Na2CdSnS4 (I-4)
functional: DFT-r2SCAN
lattice constant a: 6.446 Å
lattice constant c: 10.29 Å
density: 3.149 g/cm³
mean distance to the nearest neighbour: 2.514 Å

4H-carborundum (P6$_{3}$mc, No. 186), +1.5% biaxial strain in the (10-10) plane
functional: PET-OMAD-S (machine-learned potential)
energy relative to the unstrained cell: 7.349 meV/atom
mean in-plane stress, positive in tension: 7.440 GPa

Ga$_{4}$Sr (Fmmm, No. 69)
functional: HSE12s
volume: 21.4 Å³/atom
observed: Ga4Sr (I4/mmm): volume 21.19 Å³/atom (diffraction)

NaKCs$_{4}$At$_{6}$ (C2/m, No. 12)
functional: PET-MAD-S 1.6 (machine-learned potential)
remark: doubtful: it relaxed to a cell whose proportions differ from the given one's by over 8%
energy of formation: -1.54 eV/atom

lanthanum yttriate (LaYO$_{3}$) (R$\bar{3}$, No. 148)
functional: DFT-r2SCAN
lowest optical phonon at the zone centre (negative if imaginary): 122.4 cm⁻¹
mean electronic relative permittivity: 4.058
long-wavelength refractive index (mean over directions): 2.014
birefringence (extraordinary less ordinary index): -0.045

Au$_{2}$AgCsSe$_{2}$ (C2/m, No. 12)
functional: DFT (LDA)
hole mass (harmonic mean over directions): 0.345 m_e

Y$_{2}$CaF$_{8}$ (C2/m, No. 12)
functional: DFT-r2SCAN
mean electron mass: 0.65 m_e

AgCuScNaCl$_{6}$ (R3, No. 146)
functional: MACE-MPA-0 (machine-learned potential)
elastic constant C44: 7.64 GPa
highest zone-centre vibration of the computed cell: 282.8 cm⁻¹
Poisson's ratio (Hill average): 0.331
longitudinal speed of sound in a polycrystal: 3.504 km/s
transverse speed of sound in a polycrystal: 1.762 km/s
elastic Debye temperature: 202.5 K